Simulation summary

| compound | symmetry | theory | K0 [GPa] | measured |
|---|---|---|---|---|
| Sr2HfTaO6 | P4/mmm | SevenNet-0 (machine-learned potential) | 162 | - |
| LaIn3 | Pm-3m, No. 221 | DFT (PBEsol) | 60 | - |
| ScAlO3 | R3c, No. 161 | DFT (PBEsol) | 189 | ScAlO3 (orthorhombic perovskite, Pnma): bulk modulus 232 GPa (298 K) |
| SnSi3CGe3 | Cm, No. 8 | PET-MAD-S 1.6 (machine-learned potential) | 88 | - |
| MgGeN2 | P3m1 | DFT-LDA | 138 | - |
| CoMg3O4 | Pm, No. 6 | MACE-MPA-0 (machine-learned potential) | 126 | - |
| ScTi4TaGa8 | C2/m, No. 12 | PET-MAD-S 1.6 (machine-learned potential) | 108 | - |
| CdHgZnTe3 | P3m1, No. 156 | DFT (PBE) | 37 | - |
| fcc Cu | - | CHGNet 0.3.0 (machine-learned potential) | 171 | bulk modulus 137.8 GPa |
| Be3MgO4 | I-42m | MACE-MPA-0 (machine-learned potential) | 173 | - |
| InAlS3 | R-3, No. 148 | SevenNet-0 (machine-learned potential) | 72 | - |
| MnCo3Ni | R3m | PET-OMat-S (machine-learned potential) | 139 | - |
| CdI2-type HfS2 | - | optB88-vdW | 41 | bulk modulus 31.9 GPa |
| cubic SrZrO3 | - | RPBE | 143 | SrZrO3 (Pnma): bulk modulus 157 GPa (powder, quoted from McKnight et al. and Knight and Bull) |
| Ga2AlN2P | P3m1 | PET-MAD-S 1.6 (machine-learned potential) | 144 | - |
| α-GaN | - | DFT-LDA | 199 | bulk modulus 210 GPa (wurtzite, Brillouin scattering) |
| Mg3ScGaO6 | R3m, No. 160 | SevenNet-l3i5 (machine-learned potential) | 136 | - |
| Ru6GeSi2 | P-62m, No. 189 | MACE-MPA-0 (machine-learned potential) | 253 | - |
| Mn2ZrTiO6 | R3 | SevenNet-l3i5 (machine-learned potential) | 147 | - |
| Sc5GaN6 | P-6m2, No. 187 | PET-OMAD-S (machine-learned potential) | 166 | - |
| hexagonal CdTe | - | Stillinger-Weber (force field) | 43 | CdTe (F-43m): bulk modulus 42.1 GPa |
| MgCdZnTe3 | P3m1, No. 156 | DFT (PBE) | 37 | - |
| PbAl2SnO6 | P4/mmm, No. 123 | MACE-MPA-0 (machine-learned potential) | 167 | - |
| ordered Si0.5Ge0.5 | P3m1, No. 156 | DFT-LDA | 86 | - |